Calculated properties

With HSE06, we obtain for HfGe5N8 (space group F-43m) (remark: doubtful: it includes the strain energy of another functional's geometry) an energy relative to the composition-weighted average of Ge3N4 and Hf3N4 in their Fd-3m forms of 108.3 meV atom⁻¹. Calculations on InGa2AlAs4 (space group Amm2) with LDA yield a V/N of 23.5 Å³ per atom. With LDA, we obtain for CoMgSb (space group F-43m) a DOS near EF (about ±0.2 eV) of 0.842 states/eV per atom and an average band velocity magnitude at EF of 4.685 10⁵ m/s. With HSE06, we obtain for Li3SbS3Te (space group R3m) a calculated lowest direct bandgap of 2.610 eV. With OFR2, we obtain for Y2TaVO8 (space group I-4m2) a me* of 1.55 m_0. With PBEsol, we obtain for Ga6P2AsSb3 (space group P3m1) (remark: without LO-TO splitting) a maximum zone-center phonon frequency (no LO-TO splitting) of 349 1/cm. With HSE06, we obtain for SrCuGe3 (space group I4mm) (on the lattice of SrPtGe3) a calculated band-gap energy of 0.00 eV. Calculations on Mg2InN (space group R-3m) with PET-OMat-S (machine-learned potential) yield a second-order elastic constant C44 of 9.47 GPa and a νH of 0.292. Calculations on LiZrPtGa (space group F-43m) with PET-OMat-S (machine-learned potential) (remark: without LO-TO splitting) yield a maximum zone-center phonon frequency (no LO-TO splitting) of 374 1/cm. With r²SCAN+D3(BJ), we obtain for HfSSe (space group P3m1) a formation energy per atom of -1.50 eV atom⁻¹. Calculations on cotunnite HfO2 (space group Pnma) (+2.4% biaxial strain in the (001) plane) with HSE06 yield a V/N of 10.2 Å³ per atom. In the lab, unstrained HfO2 (P21/c) shows a volume of 11.53 Å³/atom (diffraction). With PBEsol, we obtain for Ba3SrHf4O12 (space group Amm2) (+3.6% (001) biaxial strain) a longest O–neighbour distance in the first coordination sphere of 2.154 angstrom and a strain perpendicular to the (001) plane of -2.014 %. Calculations on LiH (space group R3m) with AFQMC yield a cohesive energy of the solid of 2.428 eV atom⁻¹. When LiH (Fm-3m) is measured, the cohesive energy is 112.5 kcal/mol, or 2.439 eV per atom (298 K). With HSE06, we obtain for NiZrO3 (space group R-3) (+0.5% biaxial strain in the (10-10) plane) (remark: doubtful: the k-points may have missed a band edge, or a crossing of bands) a calculated band-gap energy of 4.77 eV. With SevenNet-0 (machine-learned potential), we obtain for Pd3Ni3Cu2AuIn3 (space group P-1) (remark: doubtful: it relaxed to a cell whose proportions differ from the given one's by over 8%) a Hill shear modulus of 26.75 GPa, a VRH-averaged elastic modulus E of 75.43 GPa, a largest normal-mode wavenumber at the simulation cell's Brillouin-zone center of 211.1 1/cm, an energy relative to the composition-weighted average of PdNiAuIn and PdNiCuIn in their Pmmm forms of 4.160 meV atom⁻¹, a νH of 0.410 and a longitudinal sound velocity vl (polycrystalline) of 4.054 km s⁻¹. With PET-MAD-S 1.6 (machine-learned potential), we obtain for Cs2AsF5 (space group I4mm) a B0 of 18 GPa. With GW (G0W0@HSE06), we obtain for Cs2KZrOBr5 (space group I4mm) a calculated lowest direct bandgap of 5.913 eV. Calculations on AgCuGa2Se4 (space group I-42m) with PET-OMAD-S (machine-learned potential) yield a V/N of 22.9 Å³ per atom. Calculations on MnFe5 (space group F-43m) (at 5 GPa) with HSE06 (remark: doubtful: the run may have ended in a false, metastable or unconverged electronic or spin state; without LO-TO splitting) yield a maximum zone-center phonon frequency (no LO-TO splitting) of 352 1/cm. With r²SCAN+SOC, we obtain for In2S (space group R-3m) a V/N of 25.2 Å³ per atom. With r2SCAN, we obtain for MoIr5 (space group Cmmm) (at 4 GPa) a V/N of 14.2 Å³ per atom. With PBEsol, we obtain for Ta4CuAl3 (space group P3m1) a V/N of 16.4 Å³ per atom. Calculations on Cs4RbAgO2Te (space group P4/mmm) with AM05 (remark: doubtful: it includes the strain energy of another functional's geometry) yield a formation energy per atom of -0.94 eV atom⁻¹. With HSEsol, we obtain for ZnZrRh (space group P4/nmm) a calculated band-gap energy of 0.00 eV. With HSE06, we obtain for Ca2LaTaO6 (space group R-3) (-0.8% (0001) biaxial strain) a calculated band-gap energy of 5.21 eV. Calculations on MgCd3S3Se (space group P3m1) (at 2 GPa) with PBEsol yield a calculated band-gap energy of 1.04 eV. Calculations on BaLa2Hg3 (space group P4/mmm) with HSE06 yield a DOS near EF (about ±0.2 eV) of 0.787 states/eV per atom, a Hill shear modulus of 20.93 GPa, a VRH-averaged elastic modulus E of 53.75 GPa, a second-order elastic constant C11 of 64.27 GPa, a second-order elastic constant C12 of 30.18 GPa and a second-order elastic constant C13 of 29.67 GPa. With BLYP, we obtain for Ca2NiPd (space group Immm) a calculated band-gap energy of 0.00 eV. Calculations on HfTi2Rh2NiAl3 (space group Amm2) with r2SCAN yield a formation energy per atom of -0.78 eV atom⁻¹. Calculations on Bi2Si2O7 (space group C2/m) (at 12 GPa) with SevenNet-l3i5 (machine-learned potential) yield a V/N of 12.4 Å³ per atom. Calculations on MgSnO3 (space group C2/m) with PBEsol yield a lowest zone-center optical phonon frequency (negative if imaginary) of 84.53 1/cm, a ⟨ε∞⟩ of 3.884 and a directionally averaged long-wavelength refractive index of 1.971. With r2SCAN, we obtain for NbP2 (space group C2/m) (+3.6% uniaxial strain along [010]) a V/N of 16.4 Å³ per atom.